trigonal CoRh (P3m1, trigonal) by PET-OMat-S (machine-learned potential) (remark: not the ground state) => heat of formation 0.06 eV per atom
trigonal Tl₂CO (P3m1, trigonal) by SevenNet-l3i5 (machine-learned potential) (remark: without LO-TO splitting) => ω_max(Γ) 452 cm^-1
tetragonal niobium(III) nitride (I4₁md, tetragonal) by DFT (PBE) => Voigt–Reuss–Hill shear modulus 232.9 GPa, E_VRH 560.2 GPa, C11 687.1 GPa, C12 143.3 GPa, C13 139.4 GPa; vs experiment: NbN (hexagonal epsilon, P63/mmc): shear modulus = 201 GPa (ceramic, 300 K, ultrasonic measurements); NbN (ε, hexagonal, P63/mmc): Young's modulus = 480 GPa
orthorhombic W₅VRb₂O₁₈ (Cmmm, orthorhombic) by PBE+U => heat of formation -2.29 eV per atom
rhombohedral HfLi₈O₆ (R3̄, rhombohedral), (0001)-plane biaxial strain: +3.6%, cell clamped out of plane by HSE06@PBE => calculated band gap 6.75 eV
orthorhombic ordered Sn₀.₅Ge₀.₅O₂ (Cmmm, orthorhombic), +4.5% strain along [100], no Poisson relaxation by DFT (PBEsol) => ⟨d_NN⟩ 1.974 Å, shortest Ge nearest-neighbour distance 1.940 Å, longest center-to-vertex distance in the Ge coordination polyhedron 1.977 Å
orthorhombic Ni₃CoSi₈ (Pmmm, orthorhombic), (001) in-plane biaxial strain of -1% by DFT (PBE) => volume 13.0 Å3/atom
antiperovskite SnCa₃O, under +6.75% shear between [001] and [110] by r2SCAN+rVV10 => E_strain 17.73 meV atom⁻¹, shear stress τ 3.812 GPa
rhombohedral GaAgSeTe (R3m, rhombohedral) by DFT-LDA => DOS near E_F (about ±0.2 eV) 0.668 states/eV per atom, avg. Fermi velocity v_F 4.704 10⁵ m/s
tetragonal Cu₄LiPSb₂ (P4/mmm, tetragonal) by DFT (PBEsol) => calculated density 5.549 g/cm3, ⟨d_NN⟩ 2.433 Å, a-axis lattice constant 3.669 Å, lattice parameter c 11.91 Å, average distance from the Sb site to its 5 nearest neighbors 2.644 Å
trigonal Co₈Nb₂TaTi (P3m1, trigonal) by DFT (PBE) => magnetization M 0.25 μ_B/atom
orthorhombic ordered Ta₀.₅Nb₀.₅ (Cmmm, orthorhombic), under +0.75% shear between [010] and [001] by DFT (PBEsol) (remark: without LO-TO splitting) => ω_max(Γ) 168 cm^-1